double perovskite MoZnBa2O6 by r²SCAN+U → volumetric mass density 6.62 g/cm3, E_compound − E_competing phases -24 meV atom⁻¹
CdAgTlSe2 (P21/c) by r²SCAN+rVV10 → cell volume per atom 26.4 Å³/atom
CaMnIrO6 (P-31c) by r2SCAN meta-GGA → volumetric mass density 5.79 g/cm3, E_compound − E_competing phases -5 meV atom⁻¹, cohesive energy (E_coh) 5.07 eV atom⁻¹
MnCsCl4 (R-3) by r²SCAN+U → ΔH_f -1.64 eV atom⁻¹
MoScO3 (R3c) by r2SCAN meta-GGA → ΔH_f -2.75 eV atom⁻¹
ScFeSrO4 (C2/m) by r²SCAN+U+rVV10 → cell volume per atom 11.9 Å³/atom
ZrCs2Se3 (Cmcm) by DFT (PBE) → cell volume per atom 38.8 Å³/atom
PtBa6Te8 (Fm-3m) by r²SCAN+rVV10 → cell volume per atom 43.6 Å³/atom
MnMg2O3 (I4/mmm), double counting: following, kelvin: 600 by PBEsol+DMFT at 600 K, paramagnetic → E_g (DMFT, paramagnetic) 3.6 eV, largest long-lived local moment along one axis in paramagnetic DMFT 4.8 Bohr magnetons, highest DMFT-calculated instantaneous local moment along the quantization axis 4.84 Bohr magnetons
Nd3Ru4Os2P6 (I4/mmm) by r2SCAN meta-GGA (remark: 4f moments left out) → net spin moment 0.00 Bohr magnetons per atom
Cr2N (Pnnm), no spin by DFT (PBE) → ΔH_f -0.38 eV atom⁻¹; vs expt.: Cr2N (hcp): formation enthalpy = -26.3 kcal/mol (298 K)
NaSc2O2N (P-3m1) by r2SCAN meta-GGA → ΔH_f -2.80 eV atom⁻¹
La2EuS4 (I-42d) by r2SCAN meta-GGA → cell volume per atom 24.0 Å³/atom
Au3Y3Sb4 (I-43d) by r²SCAN+rVV10 → volumetric mass density 9.31 g/cm3, E_compound − E_competing phases -52 meV atom⁻¹, cohesive energy (E_coh) 4.50 eV atom⁻¹; vs expt.: density = 9.35 g/cm³ (directly measured density)
orthorhombic GeS by rev-vdW-DF2 → cell volume per atom 21.4 Å³/atom; vs expt.: volume = 20.48 Å³/atom (diffraction)
Ti4TaN5 (P-6m2) by r2SCAN meta-GGA → ΔH_f -1.79 eV atom⁻¹